| compound | symmetry | method | remark | result | experiment |
|---|---|---|---|---|---|
| Ag<sub>5</sub>SbS<sub>4</sub> | Cmc2<sub>1</sub> | r2SCAN meta-GGA | - | a 7.790 angstrom; lattice parameter b 12.387 angstrom; c lattice constant 8.811 angstrom | a = 7.873, b = 12.467, c = 8.583 Å (diffraction, on the paper's own axes) |
| LaPO4 | P21/c | vdW-DF3-opt2 | - | a 6.502 angstrom; lattice parameter b 7.078 angstrom; c lattice constant 8.285 angstrom; ∠(a, c) 126.55 deg | a = 6.839, b = 7.075, c = 6.508 Å (monazite, P21/n setting, powder XRD, on the paper's own axes) |
| trigonal Se | P3221 | BLYP | it relaxed far from the starting structure | a 9.008 angstrom; c lattice constant 5.066 angstrom | a = 4.366, c = 4.954 Å (hexagonal A8) |
| NaBa2Cu3S5 | C2/m | rVV10 | - | a 16.634 angstrom; lattice parameter b 5.582 angstrom; c lattice constant 10.439 angstrom; ∠(a, c) 98.54 deg | - |
| uvarovite (Ca<sub>3</sub>Cr<sub>2</sub>Si<sub>3</sub>O<sub>12</sub>) | - | SCAN | - | a 11.976 angstrom | a = 11.996 Å |
| monoclinic cesium dihydrogen phosphate | P2<sub>1</sub>/m | r2SCANh | - | a 4.908 angstrom; lattice parameter b 6.292 angstrom; c lattice constant 7.892 angstrom; ∠(a, c) 108.35 deg | a = 7.899, b = 6.325, c = 4.89 Å (200 K, experimental value quoted from Frazer et al., on the paper's own axes) |
| In<sub>4</sub>(P<sub>2</sub>S<sub>6</sub>)<sub>3</sub> | P2<sub>1</sub>/c | LAK | - | a 7.021 angstrom; lattice parameter b 10.692 angstrom; c lattice constant 18.567 angstrom; ∠(a, c) 107.50 deg | - |
| KAg<sub>2</sub>PS<sub>4</sub> | I-42m | RPBE | - | a 6.709 angstrom; c lattice constant 8.902 angstrom | a = 6.647, c = 8.169 Å (diffraction) |
| LaAl | Cmcm | SCAN | - | a 9.442 angstrom; lattice parameter b 7.763 angstrom; c lattice constant 5.756 angstrom | - |
| L21 Co<sub>2</sub>TiGa | - | RPBE | - | a 5.884 angstrom | a = 5.85 Å |
| Lu<sub>5</sub>Si<sub>3</sub> | P6<sub>3</sub>/mcm | DFT-LDA | - | a 8.042 angstrom; c lattice constant 5.973 angstrom | a = 8.241 Å (Mn5Si3 type) |
| iridarsenite (iridium diarsenide) | - | OFR2 | - | a 6.070 angstrom; lattice parameter b 6.079 angstrom; c lattice constant 6.172 angstrom; ∠(a, c) 112.97 deg | a = 6.055, b = 6.072, c = 6.159 Å (powder, on the paper's own axes) |
| Cs2PdSe8 | I41/acd | r2SCAN meta-GGA | - | a 15.228 angstrom; c lattice constant 13.159 angstrom | - |
| K<sub>2</sub>EuSiSe<sub>5</sub> | P2<sub>1</sub>/c | PBE+D3 | - | a 11.587 angstrom; lattice parameter b 9.733 angstrom; c lattice constant 8.763 angstrom; ∠(a, c) 90.92 deg | - |
| KNb3O8 | Cmcm | optB86b-vdW | - | a 3.809 angstrom; lattice parameter b 21.275 angstrom; c lattice constant 8.954 angstrom | a = 3.799, b = 21.16, c = 8.903 Å (diffraction, on the paper's own axes) |
| chalcopyrite-type zinc tin phosphide | - | optB86b-vdW | - | a 5.663 angstrom; c lattice constant 11.364 angstrom | a = 5.65, c = 11.3 Å (chalcopyrite, 298 K) |
| rock-salt vanadium nitride | - | vdW-DF2 | - | a 4.227 angstrom | a = 4.1 Å (fcc) |
| CsBiGeS<sub>4</sub> | P2<sub>1</sub>/c | HSE06 hybrid DFT | - | a 6.703 angstrom; lattice parameter b 7.067 angstrom; c lattice constant 19.464 angstrom; ∠(a, c) 111.91 deg | - |
| YAB (YAl3(BO3)4) | R32 | r2SCAN0 | - | a 9.233 angstrom; c lattice constant 7.184 angstrom | a = 9.288, c = 7.226 Å (huntite) |
| Mn3O4 | I41/amd | revPBE | - | a 5.787 angstrom; c lattice constant 9.773 angstrom | a = 5.75, c = 9.42 Å (tetragonal) |
| pyrite-type nickel disulfide | Pa-3 | vdW-DF2 | - | a 5.905 angstrom | a = 5.68 Å (cubic) |
| orthorhombic cesium lead bromide | - | r2SCAN meta-GGA | - | a 8.462 angstrom; lattice parameter b 11.821 angstrom; c lattice constant 8.127 angstrom | a = 8.206, b = 8.258, c = 11.757 Å (orthorhombic perovskite, 300 K, Pbnm setting, powder XRD, on the paper's own axes) |
| cooperite (platinum(II) sulfide) | - | optB88-vdW | - | a 3.519 angstrom; c lattice constant 6.172 angstrom | a = 3.47, c = 6.11 Å (cooperite, 298 K, X-ray diffraction) |
| B1 yttrium antimonide | - | r2SCAN meta-GGA | - | a 6.209 angstrom | a = 6.165 Å (diffraction) |